DFT results

K4PCl (R-3m) by PET-OMAD-S (machine-learned potential) → mean atomic volume 37.4 A^3/atom
face-centered cubic Pd, -2% biaxial strain in the (001) plane by MEAM (force field) → mean atomic volume 14.5 A^3/atom [measured: unstrained Pd (Fm-3m): volume 14.75 Å³/atom (diffraction)]
NaCl-type LiH, -1.6% uniaxial strain along [111] by PBEsol+D3(BJ) → mean atomic volume 7.2 A^3/atom [measured: unstrained LiH (Fm-3m): volume 8.16 Å³/atom (diffraction)]
MoSSe (P-3m1) by PBE+D3(BJ) → mean atomic volume 18.5 A^3/atom
Cs2Au4CdS4 (Ibam) by vdW-DF-cx → mean atomic volume 26.7 A^3/atom
SnSeN2S (I-4m2), +2% uniaxial strain along [110] by PET-MAD-S 1.6 (machine-learned potential) → mean atomic volume 15.6 A^3/atom
MgGeN2 (P3m1), +0.8% uniaxial strain along [0001] by PET-OMat-S (machine-learned potential) → mean atomic volume 12.4 A^3/atom
TaWCN (P3m1) by optB88-vdW → mean atomic volume 10.8 A^3/atom
GaP (R-3m) by MS2 → mean atomic volume 20.7 A^3/atom [measured: GaP (F-43m): volume 20.24 Å³/atom (diffraction)]
SnSiO4 (P2), -4.5% uniaxial strain along [010] by PET-OMAD-S+D3(BJ) (machine-learned potential) → mean atomic volume 12.9 A^3/atom
rhombohedral SbI3 by PBE+D3(BJ) → mean atomic volume 40.4 A^3/atom [measured: volume 42.20 Å³/atom (diffraction)]
Ge3Si3N8 (P31c), +1% biaxial strain in the (0001) plane by r²SCAN → mean atomic volume 11.5 A^3/atom